CaHfB4C4 (P4/m, #83) was studied in MACE-MPA-0 (machine-learned potential), where its elastic constant C44 equals 49.02 GPa. ordered Hf0.4Ti0.6N (Immm, #71) (biaxially strained by +0.8% in the (001) plane) was studied in r²SCAN, where its volume equals 10.5 Å³/atom. Within GGA-PBE, BaSrTa2O6 (P4/mmm, #123) (uniaxial [100] strain of -1.6%) is found to have a volume of 13.5 Å³/atom. ordered Sc0.75In0.25N (Cmmm, #65) was studied in r²SCAN, where its calculated band gap equals 1.17 eV. Within PET-OMat-S (machine-learned potential), Nb3NiSe6 (P6322, #182) (remark: not the ground state) is found to have a volume of 19.9 Å³/atom. Ba4Ni2In2O9 (Fmmm) was studied in r²SCAN, where its largest spin moment on one atom equals 1.360 μB. ScCu2InO4 (P-3m1, #164) (biaxially strained by +2% in the (0001) plane) was studied in GGA-PBEsol (remark: without LO-TO splitting), where its highest zone-center phonon frequency equals 726 cm-1. wolframite-type ScTaO4 (P2/c) (+3% uniaxial strain along [001]) was studied in SevenNet-l3i5 (machine-learned potential), where its volume equals 12.1 Å³/atom. BaAl2ZrO6 (R32) was studied in PBE+U, where its calculated smallest direct gap equals 3.093 eV. Within GGA-PBEsol, an atomically thin sheet of ordered W0.5Mo0.5Te2 (uniaxially strained by +2% along a shortest lattice vector) is found to have a transverse strain in the plane of -0.531 %. Mo6Mn4Ru5 (P42/mnm, #136) was studied in GGA-PBE, where its largest spin moment on one atom equals 2.800 μB. Within BLYP, Mg2Cu4S3Se3 (P3m1, #156) is found to have a volume of 22.7 Å³/atom. Experimentally, Ni3Ge (Pm-3m) has a formation enthalpy of -117 kJ/mol. L12 Ni3Ge (Pm-3m) was studied in r²SCAN (remark: doubtful: it includes the strain energy of another functional's geometry), where its formation energy equals -0.24 eV/atom. molybdenum phosphide (P-6m2, #187) was studied in GGA-PBE, where its density of states within about 0.2 eV of the Fermi level equals 0.405 states/eV per atom and its mean Fermi velocity equals 6.012 10⁵ m/s. Al3P2As (P3m1) (+2.4% biaxial strain in the (0001) plane) was studied in GGA-PBE, where its hole mass (harmonic mean over directions) equals 0.302 m_e, its energy relative to the unstrained cell equals 12.80 meV/atom and its mean in-plane stress, positive in tension equals 3.840 GPa. WMo2 (P-3m1, #164) ((0001) biaxial strain, ε∥ = +1%, ε⊥ = 0) was studied in LDA, where its density of states within about 0.2 eV of the Fermi level equals 0.579 states/eV per atom, its mean Fermi velocity equals 7.455 10⁵ m/s, its energy relative to the unstrained cell equals 6.011 meV/atom and its mean in-plane stress, positive in tension equals 6.496 GPa. Within LDA, Ti2Ag (I4/mmm, #139) (uniaxial [110] strain of -1.5%) is found to have a volume of 16.0 Å³/atom. Sc3LaB (Pm-3m, #221) was studied in rSCAN, where its volume equals 23.1 Å³/atom. As measured, ZnV2O6 (C2/m) at ambient pressure has a band gap of 2.09 eV (powder, diffuse reflectance). Within r2SCAN+rVV10, brannerite-type ZnV2O6 (C2/m) (at 2 GPa) is found to have a calculated band gap of 2.35 eV. Mg2Cd2ZnHgTe6 (P1, #1) (C2 configuration, 75% heteroatomic pairs) was studied in PET-OMAD-S (machine-learned potential), where its volume equals 32.9 Å³/atom. NbWS3Te (P3m1, #156) ((0001) biaxial strain, ε∥ = +1.6%, ε⊥ = 0) was studied in LDA, where its density of states within about 0.2 eV of the Fermi level equals 0.474 states/eV per atom. ordered Sc0.5In0.5N (Cm, #8) was studied in PET-OMAD-S (machine-learned potential), where its formation energy equals -0.90 eV/atom. Within GGA-PBE, Ni2NF (P-4m2, #115) (remark: doubtful: it includes the strain energy of another functional's geometry) is found to have a formation energy of -0.38 eV/atom. Ge5SiP6 (Cm, #8) (uniaxial [100] strain of +2.4%) was studied in PBE0@PBE, where its calculated smallest direct gap equals 1.601 eV.